[LDA] B1 cadmium sulfide, indium-on-cadmium substitution, 1/16 substitution (remark: doubtful): substitutional energy = -0.36 eV
[HSE06@PBE] HSnPO3 [Cc], atomically thin sheet, 1 monolayer: theoretical lowest direct bandgap = 5.225 eV
[PET-OMat-S+D3(BJ) (machine-learned potential)] ordered Si0.5Ge2.5N4 [Cc], neutral germanium-site vacancy (site 3 of 5), vs. pure elements, 28 atoms/cell: defect formation enthalpy ΔH_f = 9.19 eV
[SevenNet-l3i5 (machine-learned potential)] Si3Ge [P-4m2]: θ_D from elastic constants = 454.5 K
[r²SCAN] lanthanum dititanate pyrochlore, niobium-on-titanium substitution, 1/8 substitution: maximum spin magnetic moment on a single atom = 0.266 Bohr magnetons
[PET-OMat-S (machine-learned potential)] CsCl-type ruthenium aluminide, (110) surface plane, t_film = 8.5 Å: specific surface energy = 2.10 J m⁻²
[WC] PtFe, slab model of the (110) surface, roughly 8 Å in thickness, outermost Fe sites occupied by Co: theoretical E_gap = 0.00 eV
[PBEsol] YAlN2 [R-3m], (11-20) surface plane, t_film = 9.6 Å: specific surface energy = 1.91 J m⁻²
[r²SCAN+D3(BJ)] germanium disulfide [P42/nmc], atomically thin sheet, 1 monolayer: VBM depth below vacuum = 5.91 eV
[PBEsol] MoPt2-type VPt2 [Immm], (001) surface plane, t_film = 4.2 Å: theoretical E_gap = 0.00 eV
[HSE06@PBE] KBe2BO3F2 [R32]: theoretical maximum bandgap in the neighbourhood of the Fermi energy = 8.023 eV, theoretical gap between the highest occupied and lowest unoccupied levels = 8.023 eV; vs experiment: optical gap 8.43 eV (UV absorption edge)
[r²SCAN] MnNiTi2O6 [R3], Au substituting for Ni, 1 in 4: theoretical maximum bandgap in the neighbourhood of the Fermi energy = 1.130 eV, theoretical gap between the highest occupied and lowest unoccupied levels = 0.000 eV
[HSE06@PBE] defect chalcopyrite zinc aluminum selenide: theoretical maximum bandgap in the neighbourhood of the Fermi energy = 3.028 eV, theoretical gap between the highest occupied and lowest unoccupied levels = 3.028 eV; vs experiment: band gap 3.52 eV (13 K, optical energy gap)
[SevenNet-0 (machine-learned potential)] ordered Mg0.4Zn0.6S [Cm], neutral antisite magnesium on the zinc sublattice (site 3 of 3), vs. pure elements, 30 atoms/cell: defect formation enthalpy ΔH_f = -1.19 eV
[HSE06] ordered Sn0.25Ge0.75C [Pm] (remark: doubtful: the step to a band edge, which was taken from another method's bands, may not hold here): theoretical E_gap = 0.63 eV
[PBE] HfTaC2 [R-3m], (11-20) surface plane, t_film = 4.8 Å: theoretical E_gap = 0.00 eV
[SevenNet-0 (machine-learned potential)] 3C-silicon carbide: E_form = -0.28 eV/atom; vs experiment: formation enthalpy -66.9 kJ/mol (3C, 300 K)
[PBEsol+D3(BJ)] InGa2AsSb2 [P3m1]: near-Fermi-level density of states (DOS, window half-width ≈ 0.2 eV) = 0.079 states/eV per atom
[PET-OMat-S (machine-learned potential)] SnGeSi [Cm]: cell volume per atom = 26.4 A^3/atom
[PBE] ZnSnO3 [C2/m], (100) surface, 19.0 Å film: EA = 5.56 eV
[BLYP+D3(BJ)] In2SeS [R3m], sheet, 1 layer: E_form = -0.52 eV/atom
[PBE] ordered PtIn1.5Ga0.5 [P-4m2], neutral gallium interstitial, vs. pure elements, 24 atoms/cell: defect formation enthalpy ΔH_f = 1.11 eV
[PBE+D3(BJ)] ZnGeBr6 [R3]: electron effective mass m* = 0.55 m_e
[LAK] ordered Sn0.5Si0.5 [P63mc]: maximum zone-centre phonon frequency ω_max of the modelled cell = 348.2 1/cm